{"compound": "CaZr2N3", "space_group": "I4/mmm, no. 139", "method": "PBEsol", "magnetization M [μB/atom]": 0.00}
{"compound": "Cd6ZnSb2Te4", "space_group": "C2, no. 5", "system": "(1 0 -6) surface plane", "method": "the study of adsorption in HSE06 (starting from r2SCAN+rVV10's structures)", "ΔE_O* (HSE06) [eV]": 1.08, "ΔE_S* (HSE06) [eV]": -0.40, "oxygen adsorption energy minus sulfur adsorption energy with the HSE06 hybrid functional [eV]": 1.47}
{"compound": "ThAl4C4", "space_group": "I4/m, no. 87", "method": "r2SCAN", "Debye sound velocity [km s⁻¹]": 4.91, "fastest elastic wave speed in any crystal direction [km s⁻¹]": 8.36, "slowest speed of sound in any crystal direction [km s⁻¹]": 4.00, "Zac (polycrystalline) [MRayl]": 43.0, "κ_min (Cahill, 300 K) [W m⁻¹ K⁻¹]": 1.32}
{"compound": "Zr3Al6Ge", "space_group": "Cmmm, no. 65", "method": "r2SCAN", "formation energy [eV atom⁻¹]": -0.44}
{"compound": "CsAgHfTe2S", "space_group": "P21/m", "system": "(11-1) surface", "method": "r2SCAN+rVV10", "surface energy γ [J m⁻²]": 0.43}
{"compound": "B2 AuCd", "space_group": "Pm-3m, no. 221", "expt.": "formation enthalpy -0.196 eV/atom", "method": "r2SCAN", "formation energy [eV atom⁻¹]": -0.21}
{"compound": "RbSc4S6", "space_group": "P21/m", "method": "r2SCAN", "formation energy [eV atom⁻¹]": -2.13}
{"compound": "MgInI3", "space_group": "Cmcm, no. 63", "method": "r2SCAN", "calculated density [g/cc]": 4.76, "decomposition energy (negative if stable) [meV atom⁻¹]": 29, "cohesive energy per atom [eV atom⁻¹]": 2.50}
{"compound": "Mn3Al4Si3", "space_group": "Im-3m, no. 229", "method": "r2SCAN", "calculated density [g/cc]": 3.96, "decomposition energy (negative if stable) [meV atom⁻¹]": 386, "cohesive energy per atom [eV atom⁻¹]": 3.71, "D(EF) [per eV per atom]": 0.50}
{"compound": "ScAlTiO5", "space_group": "Pnma, no. 62", "method": "HSE06", "calculated E_gap [eV]": 4.85}
{"compound": "PtBe", "space_group": "P4/mmm, no. 123", "method": "r2SCAN", "rigidity modulus [GPa]": 95, "modulus of elasticity [GPa]": 250}
{"compound": "NaGd2Os5Si5", "space_group": "P4/nmm, no. 129", "method": "r2SCAN", "formation energy [eV atom⁻¹]": -0.63}